DFT results

We ran HSE on LaZr in Pm-3m and found that its formation energy is 0.38 eV atom⁻¹.
We ran SevenNet-l3i5 (machine-learned potential) on BaGeTeO6 in P-6c2 and found that its elastic constant C44 is 29.61 GPa, its Hill-averaged Poisson ratio is 0.299, its vL (polycrystal) is 5.265 km/s, its vt (polycrystal) is 2.818 km/s and its elastic-constant Debye temperature TD is 378.0 K.
We ran GGA-PBEsol on Cu3TlS6 in Cmmm and found that its formation energy is 0.03 eV atom⁻¹.
We ran PET-OMat-S (machine-learned potential) on ordered NaTaSe1.5S0.5 in P3m1 and found that its polycrystalline shear modulus in the Voigt-Reuss-Hill approximation is 41.08 GPa, its polycrystalline Young's modulus (Hill) is 102.7 GPa, its elastic constant C11 is 140.4 GPa, its elastic constant C12 is 52.64 GPa, its elastic constant C13 is 31.71 GPa and its elastic constant C33 is 112.8 GPa.
We ran SevenNet-l3i5 (machine-learned potential) on ScNi4Co in F-43m (remark: without LO-TO splitting) and found that its highest phonon wavenumber at q = 0 (without LO–TO splitting) is 385 cm^-1.
When ordered Sn0.1Ge0.3Si0.6 in R3m is calculated with MACE-MPA-0 (machine-learned potential), the polycrystalline shear modulus in the Voigt-Reuss-Hill approximation is 38.23 GPa, the polycrystalline Young's modulus (Hill) is 97.86 GPa, the elastic constant C11 is 128.2 GPa, the elastic constant C12 is 45.75 GPa, the elastic constant C13 is 42.35 GPa and the elastic constant C33 is 150.1 GPa.
When γ′-Pt3Al ((111) biaxial strain, ε = -1%) is calculated with optB88-vdW, the DOS near EF (about ±0.2 eV) is 0.701 states/eV per atom, the average band velocity magnitude at EF is 3.820 10⁵ m/s, the strain energy per atom is 3.859 meV atom⁻¹ and the average in-plane normal stress (+ tensile, − compressive) is -4.138 GPa.
When Ba2Ca2Sb2Se in I4/mmm is calculated with LDA (VWN), the mh* (harmonic average over directions) is 0.403 m_e.
When CdPbCu4O6 in Pmm2 is calculated with PBEsol+DMFT, the maximum PM-phase persistent d-shell moment is 0.816 Bohr magnetons and the maximum instantaneous local moment of a d shell is 0.933 Bohr magnetons.
When Ta2Pd in I4/mcm (at the lattice parameters of Ta2Ni) is calculated with HSE, the DOS near EF (about ±0.2 eV) is 0.645 states/eV per atom.
We ran BEEF-vdW on Sb4TeSe3Cl4 in P3m1 ((0001) biaxial strain, ε = -0.8%) and found that its CBM effective mass is 0.28 m_e.
When MgNiAgIn in P-42m is calculated with MACE-MPA-0 (machine-learned potential), the K0 is 84 GPa.
When trimanganese silicide in Pm-3n (at the lattice parameters of Mo3Si) is calculated with GGA-PBEsol, the total magnetic moment per atom is 1.80 μB per atom.
When HfZr2PtSe8 in P2/m is calculated with rev-vdW-DF2 (remark: doubtful: the gap is so narrow that the bands may be inverted), the CBM effective mass is 0.49 m_e.
When Ta6AlGaP in P-6 is calculated with WC (remark: doubtful: it includes the strain energy of another functional's geometry), the formation energy is -0.40 eV atom⁻¹.
We ran r²SCAN+D3(BJ) on ReMo3S8 in Imm2 and found that its mass density is 5.669 g/cm^3, its mean distance to the closest neighbouring atom is 2.389 Å, its cell parameter a is 3.161 Å, its lattice parameter b is 24.61 Å, its c-axis lattice parameter is 5.502 Å and its mean distance d_avg of the 6 nearest atoms from the Re site is 2.385 Å.
When Hf2ZrS3Se3 in Cm is calculated with HSE06+D3(BJ), the computed Eg^dir is 1.468 eV.
We ran HSE on TlSbF4 in C2 and found that its computed electronic band gap is 5.09 eV.
We ran GFN1-xTB (tight binding) on Ga2Al2NAs3 in P3m1 and found that its V/N is 20.2 Å3/atom.
When V4WCr3N4 in Amm2 is calculated with MACE-MPA-0 (machine-learned potential), the lowest zone-centre optic mode frequency (negative when imaginary) is 53.60 cm^-1.
When Hf2TiN in Cmmm is calculated with GGA-PBEsol, the DOS near EF (about ±0.2 eV) is 0.607 states/eV per atom and the average band velocity magnitude at EF is 3.287 10⁵ m/s.
When Sn3MgO4 in Amm2 is calculated with rVV10, the computed electronic band gap is 1.00 eV.
When B8P6SbAs in Amm2 (-3.6% uniaxial strain along [001], other dimensions held) is calculated with DD-RSH-CAM, the computed Eg^dir is 1.420 eV.
We ran LDA on Zr2SOH2Br2 in Pm and found that its V/N is 16.3 Å3/atom.
We ran GGA-PBEsol on delta-tantalum mononitride in Fm-3m and found that its V/N is 10.5 Å3/atom. Measurements on TaN (P6/mmm) find a volume of 11.28 Å³/atom (diffraction).
When BaCo2Si in Pmmn is calculated with PBEsol+DMFT, the maximum PM-phase persistent d-shell moment is 0.682 Bohr magnetons, the maximum instantaneous local moment of a d shell is 1.484 Bohr magnetons and the effective mass enhancement is 2.232.
We ran PET-OMat-S (machine-learned potential) on ZrMn2Pd9 in P4/mmm and found that its polycrystalline shear modulus in the Voigt-Reuss-Hill approximation is 59.46 GPa, its polycrystalline Young's modulus (Hill) is 156.8 GPa, its elastic constant C11 is 192.5 GPa, its elastic constant C12 is 121.6 GPa, its elastic constant C13 is 121.3 GPa and its elastic constant C33 is 184.9 GPa.
When Mg2V3O8 in C2/m ((001) biaxial strain, ε = -3%) is calculated with MACE-MPA-0 (machine-learned potential), the strain energy per atom is 3.891 meV atom⁻¹ and the average in-plane normal stress (+ tensile, − compressive) is -2.652 GPa.
We ran r²SCAN on Cd3SnSi2O8 in C2/m and found that its formation energy is -1.91 eV atom⁻¹.
When Ba2SnTiO6 in Fm-3m is calculated with HSE, the cell parameter a is 8.098 Å, the mass density is 6.719 g/cm^3, the mean distance to the closest neighbouring atom is 2.162 Å, the d_min(Sn–first shell) is 2.074 Å and the longest Sn bond length in the first coordination shell is 2.074 Å.
When Ga2AlB2As5 in Cm (+1% (010) biaxial strain, out-of-plane dimension fixed) is calculated with HSE, the computed Eg^dir is 1.181 eV.
When Ta3TiMn8W4 in Pm-3m is calculated with HSE (remark: doubtful: it includes the strain energy of another functional's geometry), the formation energy is 0.60 eV atom⁻¹.